Calculated properties

Formula  Space group  System  Functional  Remark  Result  experimental value
Hf3NbN  Pm-3m  -  DFT (r2SCAN)  -  formation energy -0.82 eV per atom  -
ScTa2Al4 intermetallic  #139  -  PET-MAD-S 1.6 (machine-learned potential)  -  G_VRH 82.01 GPa; polycrystalline Young's modulus (Hill) 199.3 GPa; C11 205.8 GPa; C12 80.56 GPa; C13 56.52 GPa; C33 252.8 GPa  -
Ga3Al2P4As  R3m  +1.5% biaxial strain in the (0001) plane  hybrid DFT (HSE06)  -  calculated VBM–CBM gap 2.05 eV  -
NpAl3  Pm-3m  +4.5% uniaxial strain along [110]  DFT (LDA)  not the ground state  cell volume per atom 18.6 Å³ per atom  -
Ag2B2SSe3  P1  P1 order with 50% unlike pairs  DFT (r2SCAN)  -  electron effective mass m* 0.37 mₑ  -
barium silver iridium fluoride (BaAg2IrF8)  #10  +4.5% biaxial strain in the (100) plane  optB88-vdW  -  net spin moment 0.08 μB per atom  -
Mn2FeNi3  P4/mmm  -  DFT-PBEsol  -  G_VRH 119.4 GPa; polycrystalline Young's modulus (Hill) 302.7 GPa; C11 404.3 GPa; C12 49.71 GPa; C13 172.5 GPa; C33 368.7 GPa  -
TaNb2Mo2W6 intermetallic  #8  -  DFT (r2SCAN)  -  lattice parameter a 16.31 Å; unit-cell parameter b 3.188 Å; cell parameter along the c axis 7.163 Å; density ρ 15.37 g/cm3; average nearest-neighbor distance ⟨dNN⟩ 2.745 Å; lattice angle β of the conventional cell 105.4 °  -
Ru8Cu intermetallic  #139  -  PET-OMat-S (machine-learned potential)  -  B0 264 GPa  -
Pb2Mg2SSe3  P4mm  -  BEEF-vdW  -  formation energy -0.88 eV per atom  -
Ti6CO2  P-31m  -  hybrid DFT (HSE06)  -  formation energy -1.50 eV per atom  -
B4 Ga3 N4 P3  #160  -  r²SCAN+rVV10  -  cell volume per atom 11.3 Å³ per atom  -
D0a TaNi3  -  -1% biaxial strain in the (001) plane  DFT-PBEsol  -  cell volume per atom 11.8 Å³ per atom  unstrained TaNi3 (Pmmn): volume 12.22 Å³/atom (diffraction)
Ba3As2O8  R-3m  -  DFT (r2SCAN)  -  electron effective mass m* 0.43 mₑ  -
C1 Mn2 Sb1  #194  -  DFT-PBEsol  -  formation energy 0.07 eV per atom  -
IrAgCu2Al4 intermetallic  #156  -1.6% uniaxial strain along [0001]  MN12-L  -  DOS within ~0.2 eV of EF 0.227 states/eV per atom  -
VCuZn2 intermetallic  #123  -  DFT (r2SCAN)  not the ground state  calculated VBM–CBM gap 0.00 eV  -
Hg3 S2 Se2 Zn1  #35  -2% uniaxial strain along [100]  Stillinger-Weber (force field)  -  strain energy per atom 1.919 meV atom⁻¹; longitudinal stress in uniaxial tension (+) or compression (−) -1.137 GPa  -
CaPbTeO6  P312  on the lattice of SrPbTeO6  TASK  -  electron effective mass m* 0.59 mₑ  -
ruthenium platinum nickel silicide (Ru2PtNiSi4)  #38  -  DFT (r2SCAN)  -  formation energy -0.49 eV per atom  -
wolframite-type manganese molybdate  #13  -2.25% biaxial strain in the (001) plane  PBEsol+DMFT  -  maximum PM-phase persistent d-shell moment 4.716 Bohr magnetons; max. instantaneous d moment 4.748 Bohr magnetons  -
tungsten cobalt iridium silicide (W2CoIrSi2)  #166  on the lattice of W2CoNiSi2  HSE03  -  calculated VBM–CBM gap 0.00 eV  -
Cs2AgAuCl6  I4/mmm  -  DFT (LDA)  -  cell volume per atom 26.3 Å³ per atom  volume 29.98 Å³/atom (diffraction)
ordered In0.5Ga0.5As  #156  +1.6% biaxial strain in the (10-10) plane  DFT (r2SCAN)  -  cell parameter along the c axis 20.94 Å; density ρ 5.302 g/cm3; average nearest-neighbor distance ⟨dNN⟩ 2.543 Å; shortest In–neighbor distance in the first coordination shell 2.602 Å; maximum distance from In to its first-shell neighbors 2.678 Å; out-of-plane strain ε⊥ for the (10-10) orientation -0.977 %  -
gold boride (Au4B)  #166  -2.4% biaxial strain in the (0001) plane  DFT (r2SCAN)  -  lattice parameter a 5.923 Å; density ρ 16.50 g/cm3; average nearest-neighbor distance ⟨dNN⟩ 2.350 Å; shortest B–neighbor distance in the first coordination shell 2.210 Å; maximum distance from B to its first-shell neighbors 2.233 Å; out-of-plane strain ε⊥ for the (0001) orientation 3.447 %  -
Fe4CuPd2Ni  P4/mmm  -  DFT-PBEsol  -  net spin moment 1.53 μB per atom  -
FePtPdCu  I-4m2  -  EAM (force field)  without LO-TO splitting  maximum zone-center phonon frequency (no LO-TO splitting) 248 1/cm  -
copper tungsten sulfide (Cu2WS5)  #12  -  DFT (r2SCAN)  -  density ρ 4.520 g/cm3; average nearest-neighbor distance ⟨dNN⟩ 2.227 Å; lattice parameter a 11.52 Å; unit-cell parameter b 7.289 Å; cell parameter along the c axis 9.745 Å; lattice angle β of the conventional cell 122.2 °  -
CaSn2Te3  P-3m1  -2% biaxial strain in the (0001) plane  DFT (LDA)  -  hole effective mass (harmonic mean over directions) 0.092 mₑ; strain energy per atom 5.292 meV atom⁻¹; mean in-plane stress (negative in compression) -1.396 GPa  -
silica  #14  -1.5% biaxial strain in the (100) plane  DFT (r2SCAN)  -  softest optical mode frequency at q = 0 (negative if unstable) 26.89 1/cm  -
AuCu5 intermetallic  #59  -  DFT (r2SCAN)  -  formation energy -0.02 eV per atom  -
cadmium silicon phosphide  #122  -2.4% uniaxial strain along [110]  hybrid DFT (HSE06)  -  lattice parameter a 5.626 Å; cell parameter along the c axis 10.63 Å; density ρ 3.997 g/cm3; average nearest-neighbor distance ⟨dNN⟩ 2.320 Å; shortest Cd–neighbor distance in the first coordination shell 2.544 Å; maximum distance from Cd to its first-shell neighbors 2.561 Å  unstrained CdSiP2 (chalcopyrite, I-42d): a = 5.678, c = 10.431 Å (298 K), density 4 g/cm³